Calculated properties

monoclinic Nb₄VCrC₂N₄ [Cm, No. 8], -3% biaxial strain in the (100) plane by hybrid DFT (HSE06) -> volume 10 Å³ per atom
cubic MgTiCuZn [F4̄3m, No. 216], at 10 GPa by DFT (r2SCAN) -> volume 14 Å³ per atom
Cs3PS3 [R3m], -0.75% uniaxial strain along [1-100] by DFT (r2SCAN) -> volume 34 Å³ per atom
orthorhombic MgLaAgSi₂ [F222, No. 22] by hybrid DFT (HSE06) -> volume 20 Å³ per atom
chalcopyrite ZnSnN2 [I-42d], at 5 GPa by MS-B86bl -> volume 13 Å³ per atom
tetragonal Rb₂PdF₅ [P4/mmm, No. 123] by hybrid DFT (HSE06) -> volume 20 Å³ per atom
trigonal Ca₃Mg₂Cu₂As₄ [P3̄m1, No. 164] by DFT-PBEsol -> volume 21 Å³ per atom
AgIn [P-1] by PET-OMAD-S (machine-learned potential) -> volume 20 Å³ per atom
tetragonal VPd₂Au [P4/mmm, No. 123] by mBEEF -> volume 15 Å³ per atom
orthorhombic InGaN₂ [Pmn2₁, No. 31] by DFT-PBEsol -> volume 13 Å³ per atom
tetragonal Sn₃Ge₂Si [I4̄m2, No. 119] by DFT (r2SCAN) -> volume 28 Å³ per atom
monoclinic BaCO₃, at 4 GPa by vdW-DF-cx -> volume 13 Å³ per atom [experiment: BaCO3 (Pnma) at ambient pressure: volume 15.23 Å³/atom (298 K, diffraction)]
rhombohedral Nb₄Ru [R3̄m, No. 166] by DFT-PBEsol -> volume 17 Å³ per atom
tetragonal PtTeO₄ [I4̄, No. 82] by MACE-MPA-0 (machine-learned potential) -> volume 16 Å³ per atom
tetragonal YIr₂Sn [I4/mmm, No. 139] by DFT (r2SCAN) -> volume 18 Å³ per atom
orthorhombic PbSi₇ [Cmm2, No. 35] by rev-vdW-DF2 -> volume 24 Å³ per atom
orthorhombic Ti₂VSi₂Ge [Cmmm, No. 65] by DFT (r2SCAN) -> volume 14 Å³ per atom
cubic Li₂SrOsO₆ [Fm3̄m, No. 225] by MACE-MPA-0 (machine-learned potential) -> volume 15 Å³ per atom
cubic Zr₂MoAu [Fm3̄m, No. 225], +2% biaxial strain in the (001) plane by MS-PBEl -> volume 19 Å³ per atom
CaY2O4 [Fd-3m] by r2SCAN+D3(BJ) -> volume 16 Å³ per atom
V6IrCo [Pm-3] by HISS -> volume 13 Å³ per atom
La2YCl3 [C2/m] by HSE06+D3(BJ) -> volume 29 Å³ per atom
alpha-Mg₃Sb₂ by DFT (r2SCAN) -> volume 26 Å³ per atom [experiment: volume 26.18 Å³/atom (diffraction)]
orthorhombic NbNiCu₂ [Pmmn, No. 59] by N12 -> volume 13 Å³ per atom